{"formula": "2H-tantalum disulfide", "sg": "No. 194", "case": "ε_biax = +1.5% in the (0001) plane", "xc": "HSEsol", "electronic DOS in a window of about ±0.2 eV centered on the Fermi energy [states/eV per atom]": 0.658}
{"formula": "Zr4PtAg", "sg": "P4/mmm", "xc": "LDA", "electronic DOS in a window of about ±0.2 eV centered on the Fermi energy [states/eV per atom]": 0.556}
{"formula": "LiHf2N3", "sg": "No. 164", "xc": "PBE0-1/3", "theoretical band gap [eV]": 4.23}
{"formula": "CrAu3", "sg": "No. 221", "xc": "PBEsol", "total magnetic moment per atom [Bohr magnetons per atom]": 1.12}
{"formula": "Ta6Mn4CoPd", "sg": "I4/mmm", "xc": "rMS-RPBEl", "remark": "doubtful: it includes the strain energy of another functional's geometry", "formation enthalpy [eV per atom]": -0.21}
{"formula": "Ca3SeC3", "sg": "No. 187", "xc": "rev-vdW-DF2", "Debye temperature from elastic wave velocities [K]": 403.4}
{"formula": "stannite Cu2HgSnS4", "case": "uniaxially strained by -2.4% along [100]", "xc": "HSE06", "theoretical lowest direct bandgap [eV]": 0.838, "strain energy [meV atom⁻¹]": 1.738, "σ (uniaxial, tension positive) [GPa]": -1.030, "expt.": "unstrained Cu2HgSnS4 (I-42m): optical gap 0.9 eV (at an unstated temperature)"}
{"formula": "scheelite-type calcium molybdate", "sg": "No. 88", "case": "+2% (001) biaxial strain, out-of-plane dimension fixed", "xc": "optB86b-vdW+U", "strain energy [meV atom⁻¹]": 5.671, "mean in-plane stress σ∥ (positive = tensile) [GPa]": 3.679}
{"formula": "Hf3NbN4", "sg": "Pmm2", "xc": "PBEsol", "atomic volume [Å3/atom]": 11.4}
{"formula": "Ca5Te3SSe", "sg": "No. 8", "xc": "HSE06", "D_calc [g cm⁻³]": 3.944, "average nearest-neighbor distance [Å]": 3.010, "lattice constant a [Å]": 14.51, "b-axis lattice constant [Å]": 4.334, "lattice parameter c [Å]": 10.68, "∠(a, c) of the conventional cell [deg]": 119.5}
{"formula": "BaCdOS", "sg": "P63mc", "xc": "r²SCAN", "theoretical lowest direct bandgap [eV]": 2.402}
{"formula": "Ag2BiSbSe4", "sg": "No. 10", "xc": "HSE06", "theoretical band gap [eV]": 0.37}